DFT results

Br₃Cs (space group Pnma, orthorhombic), I-for-Br substitution (4-fold site), 1 out of 24; PBE0; calculated maximum gap around the Fermi energy: 4.116 eV; calculated occupied-unoccupied gap: 4.116 eV
Al₅NbNiRu₅ (space group I4̄m2, tetragonal); r2SCAN+rVV10; mean density of states in a window of roughly ±0.4 eV centred on EF: 0.421 states/eV per atom
Al₂TiV (space group I4/mmm, tetragonal), (100) face, 11.6 Å thick film; DFT-r2SCAN; work function Φ: 4.21 eV
Cd₂S₃SeZn₂ (space group R3m, rhombohedral), (112̄0) face, 10.0 Å thick film; DFT (LDA); ionization potential: 5.94 eV
PtSi₂Zr (space group Cmcm, orthorhombic), Ga-for-Si substitution (3-fold site), 1 out of 36; DFT-r2SCAN; mean density of states in a window of roughly ±0.4 eV centred on EF: 0.238 states/eV per atom
Ba3In2O5Se (space group P4/mmm), Bi substituting for Se, 1 in 4; SOGGA (remark: doubtful); total spin moment ms of the cell: 0.263 μ_B
CuHf₄Si (space group P4/mcc, tetragonal), neutral vacant Si site, supercell of 24 atoms; DFT-r2SCAN; mean density of states in a window of roughly ±0.4 eV centred on EF: 0.973 states/eV per atom
Ag₂Ti (space group P6/mmm, hexagonal), (101̄1) face, 8.9 Å thick film; DFT-HSE06; mean density of states in a window of roughly ±0.2 eV centred on EF: 0.712 states/eV per atom
VW2B2 (space group P4/mbm), neutral W vacancy, 30-atom cell; DFT-HSE06; mean density of states in a window of roughly ±0.4 eV centred on EF: 0.301 states/eV per atom
Al₂BiO₈Sb (space group Cmmm, orthorhombic); DFT-PBEsol; V/N: 10.8 Å³/atom
BaGe₂ (space group P6/mmm, hexagonal); MACE-MPA-0 (machine-learned potential); V/N: 29.5 Å³/atom [observed: BaGe2 (I41/amd): volume 27.76 Å³/atom (diffraction)]
Fe₄Pd₂Pt₃ (space group C2/m, monoclinic), (001) face, 23.0 Å thick film; MACE-MPA-0 (machine-learned potential); surface energy σ: 2.00 J/m²
KTaO3 (space group Pm-3m), Cs substituting for K, 1 in 8; DFT-r2SCAN; lattice parameter along the a axis: 4.011 Å; mean distance between the dopant and its 12 nearest neighbours: 2.891 Å; lattice volume change on a per-atom basis: 1.129 %
TaWS3Se (space group Cm), sheet, 3 layers; HSEsol (remark: doubtful); work function Φ: 6.14 eV
Cd₂KNaSb₂ (space group P3̄m1, trigonal); DFT-PBEsol; mean density of states in a window of roughly ±0.2 eV centred on EF: 0.062 states/eV per atom; modulus of rigidity (Hill average): 15.65 GPa; E_VRH: 38.89 GPa; second-order elastic constant C11: 75.21 GPa; second-order elastic constant C12: 25.25 GPa; second-order elastic constant C13: 12.64 GPa
6R-Se₂Ta, Sn-for-Ta substitution (site 2 of 2), 1 out of 8; MACE-MPA-0 (machine-learned potential) (remark: doubtful: it includes the strain energy of another functional's geometry); substitution energy: 2.80 eV
Au₃BaSi (space group R3m, rhombohedral), (112̄0) face, 6.8 Å thick film; DFT-PBEsol (remark: doubtful: the cells may differ in a second way, such as a distortion that only some of them made, so their differences needn't come from the stated change); work function Φ: 3.91 eV
Ag₄AlGaY₆ (space group I4/mmm, tetragonal); DFT-PBEsol; mean density of states in a window of roughly ±0.4 eV centred on EF: 0.763 states/eV per atom; modulus of rigidity (Hill average): 33.66 GPa; E_VRH: 87.62 GPa; highest Γ-point phonon frequency of the simulation cell: 257.9 cm-1; ΔE_mix vs. P4/mmm Y₃Ag₂Al and P4/mmm Y₃Ag₂Ga: 3.077 meV/atom; Hill-averaged Poisson ratio: 0.302
Co₂InTa (space group Fm3̄m, cubic), (110) face, 4.3 Å thick film; PBEsol+DMFT; calculated energy gap: 0.00 eV
Co₂Fe₂NiPt (space group P3̄m1, trigonal), (101̄0) face, 14.0 Å thick film; DFT-PBEsol; work function Φ: 4.51 eV
AsIn (space group P4₂/mnm, tetragonal), (001) face, 6.5 Å thick film; HSEsol; ionization potential: 5.26 eV [observed: AsIn (F-43m): ionisation energy 5.3 eV (photoemission threshold)]
Pt2SnBi (space group P-6m2); DFT-r2SCAN; lattice parameter along the a axis: 4.256 Å; c-axis lattice parameter: 5.512 Å; theoretical density: 13.79 g/cc; avg. NN distance rNN: 2.757 Å; minimum interatomic distance: 2.697 Å
Ba₂S (space group P4/nmm, tetragonal), neutral N at an interstitial site, 24-atom simulation cell, Ba-rich chemical potentials; rev-vdW-DF2 (remark: doubtful: it includes the strain energy of another functional's geometry); formation energy: -1.45 eV
BiPd₅Se₂, In-for-Bi substitution in a sheet, 1 out of 4; DFT-PBEsol; work function Φ: 4.70 eV